First-principles data

Within r2SCAN, Ni1 Ru7 [P-6m2] (-0.5% biaxial strain in the (10-10) plane) is found to have a c-axis lattice parameter of 4.213 Å, a calculated density of 12.09 g/cm^3, a mean distance to the closest neighbouring atom of 2.600 Å, a minimum distance from Ru to its nearest neighbors of 2.584 Å, a maximum first-shell bond length around ruthenium of 2.784 Å and an out-of-plane strain ε⊥ for the (10-10) orientation of 0.385 %.
Within PBEsol, Ti3MoAl2 [Cmmm] is found to have a formation energy per atom of -0.38 eV per atom.
A two-dimensional crystal of C3NH5I (on the lattice of C3NH5Br) was studied in PBEsol (remark: doubtful: two programs disagree under PBEsol), where its average electron effective mass equals 5.01 m_0.
Au2 La1 Sn1 [R-3m] (on the lattice of UAu2Sn) was studied in BEEF-vdW, where its computed energy gap equals 0.00 eV.
MnI3 [P63/mcm] (spins up-down-up-down) was studied in BEEF-vdW, where its magnetic moment per atom equals 0.00 μB per atom.
Within PET-MAD-S 1.6 (machine-learned potential), Ca1 Rh3 Si2 [P6/mmm] is found to have a bulk modulus B0 of 156 GPa.
Ga5Al3Te3Se5 [P3m1] (at 0.5 GPa) was studied in HSE06+D3, where its computed energy gap equals 1.19 eV.
ordered HfVSi0.5Ge0.5 [Fmm2] was studied in MACE-MPA-0 (machine-learned potential), where its relative energy E_rel (reference: Cmcm ordering) equals -8.823 meV/atom.
Experiment gives ZnSnSb2 (I-42d) a band gap of 0.4 eV. Within r2SCAN, ZnSnSb2 [I-42d] is found to have a computed min. direct gap of 0.177 eV.
MnVO4 [Pmc21] was studied in r2SCAN, where its calculated density equals 4.523 g/cm^3, its mean distance to the closest neighbouring atom equals 1.860 Å, its unit-cell parameter a equals 2.848 Å, its lattice parameter b equals 4.755 Å, its c-axis lattice parameter equals 9.210 Å and its average Mn-site bond length (6 nearest neighbors) equals 1.897 Å.
Within PBEsol+SOC, Ge1 Mn1 O4 [C2/m] (remark: doubtful) is found to have an average electron effective mass of 0.96 m_0.
B19 WIr [Pmma] (-1.2% uniaxial strain along [001]) was studied in HSE06, where its computed energy gap equals 0.00 eV.
Within RPA@r2SCAN, Au1 Bi1 Sn1 [Cm] (remark: doubtful: it includes the strain energy of another functional's geometry) is found to have a formation energy per atom of 0.01 eV per atom.
ordered InAs0.875Sb0.125 [R3] (+3% uniaxial strain along [11-20]) was studied in HSE06, where its computed energy gap equals 0.31 eV.
Within TASK, CdClI [P21/m] (+1.2% uniaxial strain along [001]) (remark: doubtful) is found to have a hole effective mass (harmonic mean over directions) of 0.810 m_0.
When Np1 Sn3 (Pm-3m) is measured, the volume is 24.77 Å³/atom (diffraction). Within HSE06, Np1 Sn3 [Pm-3m] is found to have an atomic volume of 26.1 Å3/atom.
Cu6GaSb [Pmm2] was studied in PBEsol+D3 (remark: doubtful: it includes the strain energy of another functional's geometry), where its formation energy per atom equals -0.04 eV per atom.
Sb1 Se1 Si1 [P4/nmm] was studied in r2SCAN+rVV10, where its formation energy per atom equals 0.25 eV per atom.
ordered In0.4Ga0.6As0.4Sb0.6 [R3m] (+1.6% biaxial strain in the (0001) plane, other dimensions held) was studied in r2SCAN, where its energy relative to the unstrained structure equals 5.578 meV/atom and its average in-plane stress (tensile positive) equals 1.936 GPa.
Within r2SCAN+D3(BJ), C14H8ClNO2 [P212121] (at 3 GPa) (remark: without LO-TO splitting) is found to have an ω_max(Γ) of 3257 cm^-1.
La3TaS7 [Cmcm] (+2% biaxial strain in the (001) plane) was studied in HSE06, where its computed min. direct gap equals 1.985 eV, its energy relative to the unstrained structure equals 7.594 meV/atom and its average in-plane stress (tensile positive) equals 2.540 GPa.
Br2 Cl4 S1 Tl2 [I4/mmm] was studied in SCAN, where its hole effective mass (harmonic mean over directions) equals 2.287 m_0.
Zn2GeTiP4 [I-4] was studied in PBEsol, where its formation energy per atom equals -0.24 eV per atom.
Ag2 S1 Sn1 Te3 Zn1 [Cm] was studied in PET-MAD-S 1.6+D3(BJ) (machine-learned potential), where its atomic volume equals 29.0 Å3/atom.
B4 Co1 Mn7 [Amm2] was studied in PET-OMat-S (machine-learned potential) (remark: without LO-TO splitting), where its ω_max(Γ) equals 594 cm^-1.
Within r2SCAN+rVV10, Si9C7 [R3m] (at 0.5 GPa) is found to have a unit-cell parameter a of 2.819 Å, a c-axis lattice parameter of 79.28 Å, a calculated density of 3.075 g/cm^3, a mean distance to the closest neighbouring atom of 1.879 Å, a minimum distance from Si to its nearest neighbors of 1.771 Å and a maximum first-shell bond length around silicon of 3.027 Å.
Within PBEsol, TiNb2Si2 [P4/mbm] is found to have a formation energy per atom of -0.83 eV per atom.
A sheet of Au3Ga3Se4Te2 was studied in PBEsol (remark: doubtful), where its vacuum work function equals 5.22 eV.
Within PBEsol+SOC, Al3 Ni2 Ru4 Ti3 [P3m1] is found to have an electronic density of states near the Fermi level (within about 0.4 eV) of 0.527 states/eV per atom.
Co2 Pd2 Pt1 [I4mm] (on the lattice of Co2Pd2Ni) was studied in PBEsol, where its electronic density of states near the Fermi level (within about 0.2 eV) equals 1.092 states/eV per atom, its spin polarisation near the Fermi level equals -29.58 %, its highest spin magnetic moment among all atomic sites equals 1.758 μ_B and its atomic orbital magnetic moment (most magnetic element) equals 0.056 μ_B.
Within mBJ, Mg1 Mn1 Mo2 O8 [P2] is found to have a highest spin magnetic moment among all atomic sites of 4.443 μ_B.
Re2 S2 Se2 Te2 W1 [P3m1] was studied in rVV10, where its atomic volume equals 22.0 Å3/atom.